At the HSE06@PBE level, rhombohedral InGaN$_{2}$ (11$\bar{2}$0) in R3m, No. 160 (8.5 Å thin film) shows a calculated minimum direct band gap of 1.450 eV. When In0.5Ga0.5N (alloy, wurtzite, P63mc) is measured, the band gap is 1.75 eV (film, 295 K, optical absorption).
At the DFT (PBEsol) level, the (010) surface of MgCd2HgSe4 in Cm (10.7 Å film) shows a calculated minimum direct band gap of 1.254 eV.
At the DFT-LDA level, Hf3Zr2S9Se in Cm shows a calculated minimum direct band gap of 0.808 eV.
At the HSE06@PBE level, a two-dimensional (2D) nanosheet of monoclinic Sn$_{2}$S$_{3}$Se in Cm, No. 8 (1-layer-thick film) shows a calculated minimum direct band gap of 1.949 eV.
According to WC, cubic CsKSnCl$_{6}$ in F$\bar{4}$3m, No. 216 has a calculated minimum direct band gap of 2.460 eV.
At the hybrid DFT (HSE06) level, orthorhombic GeSc$_{2}$Se$_{2}$Te$_{2}$ (100) in Imm2, No. 44 (8.3 Å thin film) shows a calculated minimum direct band gap of 0.993 eV.
According to optB86b-vdW, rhombohedral Ti$_{2}$Pt$_{2}$GeSi (11$\bar{2}$0) in R3m, No. 160 (10.4 Å thin film) (remark: doubtful: the gap is so narrow that the bands may be crossed or inverted) has a calculated minimum direct band gap of 0.137 eV.
According to DFT (PBEsol), orthorhombic strontium chloride (010) in Pnnm, No. 58 (10.0 Å thin film) has a calculated minimum direct band gap of 5.062 eV. In the lab, bulk SrCl2 (Fm-3m) shows a band gap of 7.5 eV.